Computed values

LiHTa2O6 in No. 146, at 10 GPa by MACE-MPA-0 (machine-learned potential) → mean atomic volume 9.4 Å3/atom
Nb2Ta2TiN5 in No. 12 by SevenNet-0 (machine-learned potential) → mean atomic volume 10.8 Å3/atom
T-La2CuO4 in I4/mmm by SevenNet-0 (machine-learned potential) → mean atomic volume 13.7 Å3/atom; vs lab value: La2CuO4 (Cmce): volume 13.58 Å³/atom (diffraction)
P-WCu2S4, -1.5% biaxial strain in the (001) plane by PBE+D3(BJ) → mean atomic volume 20.5 Å3/atom
BiAgNI in No. 6, at 1.5 GPa by GGA-PBE → mean atomic volume 24.2 Å3/atom
MnCdTe2 in No. 6 by r²SCAN → mean atomic volume 33.4 Å3/atom
Ga4TeSeS2 in No. 156 by PBE+D3(BJ) → mean atomic volume 24.3 Å3/atom
ordered Si0.375Ge0.625 in No. 6 by GFN1-xTB (tight binding) → mean atomic volume 23.4 Å3/atom
CaPbTi2O5S in Amm2 by GGA-PBE → mean atomic volume 15.1 Å3/atom
Ag3LiS2 in Ibam, +0.75% uniaxial strain along [100] by CHGNet 0.3.0 (machine-learned potential) (remark: doubtful: it relaxed to a cell whose proportions differ from the given one's by over 8%) → mean atomic volume 21.7 Å3/atom
Si3CSn2 in No. 156, at 2 GPa by GGA-PBE → mean atomic volume 21.3 Å3/atom
NiCoB2 in No. 123 by AM05 → mean atomic volume 7.6 Å3/atom
GeSi2O6 in C2, +3% biaxial strain in the (001) plane by rigid-ion Morse (force field) → mean atomic volume 14.5 Å3/atom
LiCuTi4S8 in F-43m, -1% uniaxial strain along [111] by PET-OMAD-S (machine-learned potential) → mean atomic volume 17.4 Å3/atom
In4P2AsSb in No. 6, +1.5% uniaxial strain along [001] by PET-OMat-S (machine-learned potential) → mean atomic volume 29.9 Å3/atom
ScLuO3 in No. 12 by GGA-PBE → mean atomic volume 13.2 Å3/atom
LiF, +1% uniaxial strain along [001] by r²SCAN → mean atomic volume 8.2 Å3/atom; vs lab value: unstrained LiF (Fm-3m): volume 8.17 Å³/atom (diffraction)
diopside (CaMgSi2O6) in C2/c by GGA-PBE → mean atomic volume 11.4 Å3/atom; vs lab value: volume 10.96 Å³/atom (297 K, diffraction)
CoFeB2 in No. 9 by GGA-PBE → mean atomic volume 7.8 Å3/atom
InBSb2 in P-4m2, -1.5% uniaxial strain along [001] by GGA-PBEsol → mean atomic volume 25.3 Å3/atom
SnHfS2Se2 in No. 10 by DFT-LDA → mean atomic volume 22.8 Å3/atom
InSbS2 in No. 166 by PET-OMAD-S (machine-learned potential) → mean atomic volume 23.6 Å3/atom
B2NP in P3m1 by GFN1-xTB (tight binding) → mean atomic volume 10.6 Å3/atom
SiWO5 in I4mm by vdW-DF2 → mean atomic volume 15.5 Å3/atom